Relaxed structures from a DFT study of Se on Si's site in MoSi2 (P6222)

They can include metastable forms and reference structures, such as a clean host or a free molecule. Learned potentials proposed many of the starting structures, and made any amorphous part.

A periodic cell (Mo24SeSi47, net moment 2 μB), relaxed in DD-RSH-CAM:
72
Lattice="0 -7.9397 -6.5772 0 -7.9397 6.5772 -9.1679 0 -6.5772" pbc="T T T"
Si -8.046 -8.593 -10.953
Mo -8.02 -9.926 -8.776
Si -5.711 -8.593 -8.77
Si -8.049 -7.291 -8.764
Mo -5.727 -5.954 -8.765
Si -7.998 -4.629 -8.77
Se -9.157 -14.565 -6.602
Si -6.828 -13.172 -6.574
Mo -9.155 -11.897 -6.556
Si -6.861 -10.601 -6.585
Si -4.584 -9.232 -6.584
Mo -6.875 -7.941 -6.578
Mo -2.291 -7.93 -6.578
Si -9.162 -6.654 -6.576
Si -4.573 -6.636 -6.582
Si -6.881 -5.27 -6.585
Mo -4.586 -3.963 -6.564
Si -6.867 -2.669 -6.581
Si -5.716 -15.227 -4.377
Mo -8.015 -13.898 -4.351
Si -5.737 -12.554 -4.372
Si -7.997 -11.264 -4.385
Si -3.425 -11.254 -4.387
Mo -5.723 -9.917 -4.395
Mo -1.155 -9.93 -4.39
Si -8.032 -8.616 -4.413
Si -3.459 -8.596 -4.385
Si -5.71 -7.29 -4.392
Mo -8.014 -5.952 -4.412
Mo -3.431 -5.954 -4.38
Si -5.749 -4.616 -4.388
Si -1.164 -4.623 -4.366
Si -8.005 -3.32 -4.385
Si -3.427 -3.314 -4.383
Mo -5.736 -1.978 -4.391
Si -1.166 -7.315 -4.296
Si -8.011 -7.325 -2.294
Si -3.465 -15.228 -2.206
Mo -1.162 -13.92 -2.244
Si -3.428 -12.559 -2.205
Si -5.752 -11.252 -2.194
Si -1.177 -11.27 -2.183
Mo -8.018 -9.941 -2.199
Mo -3.449 -9.924 -2.189
Si -5.704 -8.602 -2.19
Si -1.132 -8.617 -2.168
Si -3.463 -7.289 -2.185
Mo -5.734 -5.955 -2.207
Mo -1.16 -5.95 -2.168
Si -8.001 -4.616 -2.2
Si -3.416 -4.619 -2.188
Si -5.755 -3.319 -2.194
Si -1.172 -3.322 -2.19
Mo -3.439 -1.984 -2.192
Si -2.346 -13.178 -0.011
Si -2.285 -10.601 0.003
Si -4.592 -9.239 0.001
Si -0.007 -9.244 -0.006
Mo -6.871 -7.935 0.002
Mo -2.293 -7.947 0.01
Si -4.58 -6.64 -0.002
Si -2.302 -5.269 0.004
Mo -4.579 -3.965 -0.002
Mo 0 -3.968 0.008
Si -2.29 -2.67 0.001
Si -0.01 -1.387 -0.004
Mo -1.151 -9.923 2.194
Si -3.457 -8.588 2.194
Si -1.137 -7.296 2.189
Mo -3.453 -5.946 2.175
Si -1.17 -4.628 2.193
Si -1.116 -8.603 4.379

A periodic cell (Mo24SeSi47, charge -2, net moment 2 μB), relaxed in DD-RSH-CAM:
72
Lattice="0 -7.9397 -6.5772 0 -7.9397 6.5772 -9.1679 0 -6.5772" pbc="T T T"
Si -8.042 -8.575 -10.979
Mo -8.012 -9.922 -8.781
Si -5.71 -8.587 -8.772
Si -8.058 -7.299 -8.755
Mo -5.712 -5.951 -8.754
Si -7.997 -4.619 -8.753
Si -6.843 -13.19 -6.568
Mo -9.131 -11.883 -6.553
Mo -4.578 -11.899 -6.57
Si -6.86 -10.609 -6.58
Si -4.584 -9.232 -6.584
Mo -2.323 -7.953 -6.579
Mo -6.877 -7.94 -6.578
Si -9.166 -6.654 -6.573
Si -4.573 -6.636 -6.58
Si -6.878 -5.267 -6.582
Mo -4.597 -3.958 -6.562
Si -6.861 -2.669 -6.591
Si -5.737 -15.214 -4.39
Si -5.746 -12.557 -4.371
Si -7.995 -11.262 -4.375
Si -3.424 -11.25 -4.387
Mo -5.728 -9.908 -4.382
Mo -1.145 -9.946 -4.389
Si -8.041 -8.613 -4.406
Si -3.451 -8.592 -4.388
Si -5.711 -7.289 -4.39
Mo -8.005 -5.962 -4.408
Mo -3.428 -5.946 -4.379
Si -5.749 -4.612 -4.383
Si -1.158 -4.634 -4.362
Si -8.002 -3.316 -4.385
Si -3.421 -3.318 -4.38
Mo -5.733 -1.98 -4.377
Mo -8.004 -13.853 -4.256
Si -1.143 -7.301 -4.312
Mo -1.175 -13.927 -2.281
Si -8.022 -7.334 -2.272
Si -3.474 -15.23 -2.208
Si -3.426 -12.561 -2.206
Si -1.172 -11.268 -2.186
Si -5.756 -11.25 -2.195
Mo -8.046 -9.954 -2.217
Mo -3.439 -9.921 -2.197
Si -5.695 -8.605 -2.2
Si -1.127 -8.615 -2.178
Si -3.458 -7.288 -2.186
Mo -5.719 -5.953 -2.212
Mo -1.179 -5.957 -2.154
Si -7.998 -4.623 -2.197
Si -3.424 -4.624 -2.187
Si -5.755 -3.316 -2.192
Si -1.172 -3.322 -2.192
Mo -3.445 -1.99 -2.193
Se -0.015 -14.533 -0.062
Mo -6.814 -7.977 -0.058
Si -2.335 -13.178 -0.01
Si -2.285 -10.607 0.002
Si -0.003 -9.252 -0.008
Si -4.594 -9.243 -0.003
Mo -2.286 -7.953 0.011
Si -4.582 -6.646 -0.002
Si -2.308 -5.263 0.004
Mo -0.007 -3.972 0.012
Si -2.292 -2.675 0
Si -0.008 -1.369 -0.003
Mo -1.163 -9.92 2.192
Si -3.465 -8.589 2.192
Si -1.134 -7.307 2.186
Mo -3.46 -5.944 2.17
Si -1.171 -4.626 2.19
Si -1.115 -8.606 4.391

A periodic cell (Mo24SeSi47, charge -2), relaxed in DD-RSH-CAM with forces of up to 0.15 eV/Å left:
72
Lattice="0 -7.9397 -6.5772 0 -7.9397 6.5772 -9.1679 0 -6.5772" pbc="T T T"
Si -8.053 -8.564 -10.985
Mo -8.025 -9.938 -8.802
Si -5.707 -8.591 -8.781
Si -8.062 -7.308 -8.758
Si -7.98 -4.617 -8.751
Mo -5.701 -5.947 -8.738
Mo -4.592 -11.895 -6.581
Si -6.864 -10.596 -6.575
Si -4.595 -9.234 -6.585
Mo -6.873 -7.958 -6.588
Mo -2.298 -7.918 -6.596
Si -9.162 -6.665 -6.575
Si -4.562 -6.642 -6.577
Si -6.874 -5.266 -6.583
Mo -4.58 -3.954 -6.552
Si -6.862 -2.664 -6.583
Si -6.852 -13.188 -6.549
Mo -9.118 -11.863 -6.446
Si -5.738 -15.208 -4.383
Si -5.727 -12.557 -4.364
Si -7.97 -11.256 -4.356
Si -3.426 -11.246 -4.385
Mo -5.707 -9.905 -4.378
Mo -1.158 -9.939 -4.396
Si -8.033 -8.617 -4.406
Si -3.437 -8.598 -4.386
Si -5.712 -7.286 -4.387
Mo -7.998 -5.97 -4.431
Mo -3.43 -5.956 -4.379
Si -5.755 -4.617 -4.381
Si -8.005 -3.324 -4.386
Si -3.425 -3.316 -4.375
Mo -5.733 -1.976 -4.381
Mo -7.988 -13.857 -4.254
Si -1.137 -7.289 -4.318
Si -1.155 -4.643 -4.336
Mo -1.167 -13.97 -2.37
Si -8.033 -7.33 -2.281
Si -3.477 -15.233 -2.225
Si -3.417 -12.567 -2.206
Si -5.738 -11.251 -2.185
Si -1.153 -11.297 -2.175
Mo -8.026 -9.958 -2.208
Mo -3.435 -9.93 -2.182
Si -5.697 -8.603 -2.189
Si -1.132 -8.627 -2.181
Si -3.459 -7.285 -2.182
Mo -5.726 -5.947 -2.205
Si -8.039 -4.625 -2.174
Si -3.428 -4.62 -2.185
Si -5.772 -3.321 -2.189
Si -1.172 -3.325 -2.189
Mo -3.448 -1.989 -2.185
Mo -1.175 -5.96 -2.144
Se -0.081 -14.461 -0.143
Si -2.331 -13.173 -0.006
Si -2.276 -10.605 0.01
Si -0.002 -9.263 -0.005
Si -4.602 -9.238 0.005
Mo -6.832 -7.964 -0.038
Mo -2.288 -7.96 0.005
Si -4.595 -6.641 -0.004
Si -2.311 -5.269 0.001
Mo -0.001 -3.969 0.006
Si -2.293 -2.67 0
Si -0.004 -1.357 -0.006
Mo -1.173 -9.923 2.205
Si -3.461 -8.593 2.189
Si -1.136 -7.332 2.162
Mo -3.483 -5.935 2.157
Si -1.185 -4.618 2.166
Si -1.099 -8.615 4.373
